Formula; Space group; System; Method; Remark; Result; experiment
3R-ScAgO2; -; hydrogen substitutional on oxygen (H_O), substitution level 1/26; TM; -; "calculated largest energy gap near the Fermi level 2.222 eV; calculated energy of the lowest unoccupied state relative to the highest occupied state 0.000 eV"; undoped ScAgO2 (R-3m): optical gap = 3.8 eV (powder, diffuse reflectance)
3R-YCuO2; -; -; DD-RSH-CAM; -; "calculated largest energy gap near the Fermi level 4.964 eV; calculated energy of the lowest unoccupied state relative to the highest occupied state 4.964 eV"; YCuO2 (phase not stated): optical gap = 3.5 eV
NaAlPO4F; C2/c; neutral Al-on-P antisite, 48-atom cell; r²SCAN; -; "calculated largest energy gap near the Fermi level 6.015 eV; calculated energy of the lowest unoccupied state relative to the highest occupied state 0.243 eV"; -
trirutile ZnTa2O6; -; silver substitutional on tantalum (Ag_Ta), substitution level 1/8; r2SCAN+rVV10; -; "calculated largest energy gap near the Fermi level 2.412 eV; calculated energy of the lowest unoccupied state relative to the highest occupied state 0.328 eV"; undoped ZnTa2O6 (Pbcn): band gap = 4.36 eV
CdHg3ZnTe5; Cm; neutral Hg vacancy (site 1 of 3), 30-atom cell; HSE; doubtful: the run may have ended in a false, metastable or unconverged electronic or spin state; "calculated largest energy gap near the Fermi level 0.627 eV; calculated energy of the lowest unoccupied state relative to the highest occupied state 0.000 eV"; -
Cs2Ba3Cu2Sb2S10; P-1; -; HSE; -; "calculated largest energy gap near the Fermi level 2.458 eV; calculated energy of the lowest unoccupied state relative to the highest occupied state 2.458 eV"; -
Mg2RuH4; Cmcm; manganese substitutional on ruthenium (Mn_Ru), substitution level 1/8; rev-vdW-DF2; doubtful; calculated largest energy gap near the Fermi level 0.304 eV; -
Sc3AlO6; R-3; -; DD-r2SCANH; -; "calculated largest energy gap near the Fermi level 7.442 eV; calculated energy of the lowest unoccupied state relative to the highest occupied state 7.442 eV"; -
ordered Sn0.125Si0.875C; Fmm2; germanium substitutional on silicon (Ge_Si) (site 1 of 3), substitution level 1/14; DD-RSH-CAM; -; "calculated largest energy gap near the Fermi level 2.262 eV; calculated energy of the lowest unoccupied state relative to the highest occupied state 2.262 eV"; -
3C-GaP; -; bismuth substitutional on phosphorus (Bi_P), substitution level 1/16; HSE; -; "calculated largest energy gap near the Fermi level 1.821 eV; calculated energy of the lowest unoccupied state relative to the highest occupied state 1.821 eV"; GaP (F-43m): band gap = 2.3 eV (p-type)
Ba2CaMoO6; C2/m; neutral vacancy on the oxygen sublattice (V_O) (5-fold site), supercell of 30 atoms; GGA-PBEsol; doubtful: the moment doesn't fit the electron count, so bands are partly filled on this k-mesh; "calculated largest energy gap near the Fermi level 2.377 eV; calculated energy of the lowest unoccupied state relative to the highest occupied state 0.000 eV"; -
Hf2ZrS4Se2; -; scandium substitutional on zirconium (Sc_Zr) in a sheet, substitution level 1/4; r²SCAN; -; "calculated largest energy gap near the Fermi level 1.392 eV; calculated energy of the lowest unoccupied state relative to the highest occupied state 0.000 eV"; -